## face-centered cubic Co
GGA-PBE results
bulk modulus B: 211 GPa
experiment: bulk modulus = 187 GPa (fcc)

## Au (space group Fm-3m)
r²SCAN results
bulk modulus B: 155 GPa
experiment: bulk modulus = 166 GPa (fcc)

## rock salt ZrN
DFT-LDA results
bulk modulus B: 280 GPa
experiment: bulk modulus = 248 GPa

## Y6AlGaN8 (space group C2/m)
PET-OMAD-S (machine-learned potential) results
bulk modulus B: 173 GPa

## HfSSe (space group P3m1, trigonal)
PBE+D3(BJ) results
bulk modulus B: 38 GPa

## Sr<sub>2</sub>HfPbO<sub>6</sub> (space group C2/m, monoclinic)
MACE-MPA-0 (machine-learned potential) results
bulk modulus B: 142 GPa

## V<sub>2</sub>WC<sub>3</sub> (space group I4/mmm, tetragonal)
MACE-MPA-0 (machine-learned potential) results
bulk modulus B: 332 GPa

## KAgMnS<sub>2</sub> (space group I-4m2, tetragonal)
GGA-PBEsol results
remark: not the ground state
bulk modulus B: 34 GPa